First-principles data

We ran DFT-HSE06 on Nd2PbO (I-42d) and found that its V/N is 26.5 Å³/atom.

We ran HSEsol on Cd2Sn2As3P (C2) and found that its V/N is 26.8 Å³/atom.

We ran r2SCAN+D4 on ZnAl2GeN4 (I-42m) and found that its V/N is 10.8 Å³/atom.

When CaLaMgTaO6 (P21) is calculated with DFT-r2SCAN, the V/N is 12.3 Å³/atom.

We ran DFT-r2SCAN on CsLaZnTe3 (Cmcm) and found that its V/N is 39.8 Å³/atom. In the lab, it shows a volume of 37.97 Å³/atom (153 K, diffraction).

We ran DFT-r2SCAN on Ca2GaGeN (P21/m) and found that its V/N is 20.2 Å³/atom.

We ran DFT-r2SCAN on Nd3Mg4Ge (I4/mcm) and found that its V/N is 27.5 Å³/atom.

We ran r2SCAN+rVV10 on Cs2NaAsBr6 (Fm-3m) and found that its V/N is 33.2 Å³/atom.

We ran DFT-r2SCAN on Zr8O3N (C2/m) and found that its V/N is 16.2 Å³/atom.

When In2AlAsSe3 (P1) is calculated with r2SCAN+rVV10, the V/N is 26.8 Å³/atom.

We ran DFT-r2SCAN on Co3Ge (P63/mmc) and found that its V/N is 11.3 Å³/atom.

We ran DFT-r2SCAN on HoNiCu4 (Cmmm) and found that its V/N is 14.0 Å³/atom.